Calculated properties

crystal & space group & system & functional & remark & result & measured \\
\hline
Hf4PbSrBa2O12 & No. 139 & -1.6% axial strain in the [100] direction & GGA-PBE & - & strain energy E_s 2.788 meV atom⁻¹; longitudinal stress in uniaxial tension (+) or compression (−) -3.761 GPa & - \\
NbVC & P3m1 & +4.5% biaxial strain in the (11-20) plane, other dimensions held & r²SCAN & - & computed E_gap 0.0 eV & - \\
2H-NbLiS2 & No. 194 & at 8 gigapascals & GGA-PBE & - & lowest optical-branch frequency at the BZ center (negative for an imaginary mode) 74.33 cm^-1; average high-frequency dielectric constant 12.28; isotropically averaged refractive index n(λ → ∞) 3.504 & - \\
Zn3Be3S4Se2 & No. 8 & +1% axial strain in the [001] direction & GGA-PBE & - & largest S–ligand distance in the first coordination shell 2.388 Å; average lateral strain -0.258 % & - \\
Al4ZnMgO8 & No. 216 & (001) in-plane biaxial strain of +1.5% & rigid-ion Morse (force field) & - & volume per atom 9 Å^3/atom & - \\
magnesium germanium nitride (MgGeN2) & No. 160 & (0001) in-plane biaxial strain of +1.5% & GGA-PBE & without LO-TO splitting & highest-frequency Γ mode without LO–TO splitting 761 cm^-1 & - \\
BP & P63/mmc & -1% uniaxial strain along [1-100] & GFN1-xTB (tight binding) & - & volume per atom 16 Å^3/atom & unstrained BP (F-43m): volume = 11.68 Å³/atom (diffraction) \\
Sn2Mo & No. 139 & - & MACE-MPA-0 (machine-learned potential) & - & lowest optical-branch frequency at the BZ center (negative for an imaginary mode) 82.18 cm^-1 & - \\
Ge2ZrSnO6 & No. 107 & at 6 gigapascals & GGA-PBEsol & - & volume per atom 13 Å^3/atom & - \\
HfZrO4 & No. 115 & at 12 gigapascals & r²SCAN & - & directionally averaged hole effective mass (harmonic mean) 1.091 m0 & - \\
Ni4SiGe3 & No. 6 & sheared by +2.4% between the [001] and [100] axes & GGA-PBE & - & density of states within about 0.2 eV of the Fermi energy 0.284 states/eV per atom & - \\
zincblende cadmium(II) sulfide & No. 216 & at 1 gigapascals & r²SCAN & - & average electron effective mass 0.14 m0 & CdS (P63mc) at ambient pressure: electron mass = 0.2 m_e (0 K) \\
AlTi2C MAX phase & - & at 12 gigapascals & LDA (VWN) & - & density of states within about 0.2 eV of the Fermi energy 0.349 states/eV per atom & - \\
NbTa2P3 & No. 164 & - & LDA & - & computed E_gap 0.0 eV & - \\
CoNiAl4 & R-3m & - & LDA & - & heat of formation -0.4 eV atom⁻¹ & - \\
titanium monosilicide (TiSi) & No. 65 & (100) in-plane biaxial strain of +3% & GGA-PBEsol & - & largest Si–ligand distance in the first coordination shell 2.879 Å; strain perpendicular to the (100) plane -2.970 % & - \\
TaNbC2 & No. 160 & - & rVV10 & - & density of states within about 0.2 eV of the Fermi energy 0.421 states/eV per atom; mean Fermi velocity ⟨v_F⟩ 5.427 10⁵ m/s & - \\
HfZrTiGeO8 & I-4 & -1.5% uniaxial strain along [001] & GGA-PBEsol & - & volume per atom 10 Å^3/atom & - \\
ZrRuSr2O6 & No. 123 & at 8 gigapascals & r²SCAN & - & magnetic moment 0.2 μB per atom & - \\
GaInY2O6 & No. 164 & in the Sc2InGaO6 lattice & GGA-PBEsol & - & average nearest-neighbour interatomic distance 2.069 Å; mean bond length between the Y site and its 5 nearest neighbours 2.055 Å & - \\
SmB5P & No. 99 & +2.4% axial strain in the [001] direction & GGA-PBE & - & lattice parameter a 4.222 Å; unit-cell parameter c 4.644 Å; theoretical density 4.722 g/cm³; average nearest-neighbour interatomic distance 1.868 Å; d_min(P–first shell) 1.880 Å; largest P–ligand distance in the first coordination shell 2.046 Å & - \\
InYSc4N6 & No. 12 & - & PET-MAD-S 1.6 (machine-learned potential) & - & volume per atom 12 Å^3/atom & - \\
W2TiMoSe8 & Pmm2 & at 1 GPa & GFN1-xTB (tight binding) & - & density of states within about 0.4 eV of the Fermi energy 0.404 states/eV per atom & - \\
In3V3N8 & Pm & +3.6% biaxial strain in the (001) plane & PET-OMAD-S (machine-learned potential) & - & volume per atom 15 Å^3/atom & - \\
Sr2SnTiO6 & Pmm2 & - & GGA-PBEsol & - & theoretical density 5.748 g/cm³; average nearest-neighbour interatomic distance 2.097 Å; lattice parameter a 3.983 Å; unit-cell parameter b 7.929 Å; unit-cell parameter c 4.005 Å & - \\
lead zirconium oxide (PbZrO3) & No. 63 & - & r²SCAN & - & lattice parameter a 8.209 Å; unit-cell parameter b 8.313 Å; unit-cell parameter c 8.307 Å; theoretical density 8.117 g/cm³; average nearest-neighbour interatomic distance 2.192 Å; d_min(Pb–first shell) 2.489 Å & PbZrO3 (Pbam): density = 8.3 g/cm³ \\
ZnNi & No. 166 & C2/m before relaxation & GGA-PBE & - & heat of formation -0.1 eV atom⁻¹ & - \\
MoW3 & No. 10 & -1.5% axial strain in the [100] direction & GGA-PBEsol & doubtful & strain energy E_s 4.509 meV atom⁻¹ & - \\
carborundum (SiC) & No. 186 & - & HSE06@PBE & - & computed E_gap 2.9 eV & SiC (hexagonal, P63mc): band gap = 3.0 eV (293 K) \\
Pt4S3Se3Te2 & No. 6 & - & LDA & - & volume per atom 20 Å^3/atom & - \\
Si2SeCTe5 & No. 156 & - & rVV10 & - & volume per atom 26 Å^3/atom & - \\
silver chromium diselenide (AgCrSe2) & No. 160 & collinear AFM, moments changing sign from one (10-11) plane to the next & WC & - & magnetic moment 0.0 μB per atom & AgCrSe2 (hexagonal delafossite-type, polar R3m): saturation moment per atom = 0.7 μB (single crystal, in a saturating field, pulsed-field magnetization) \\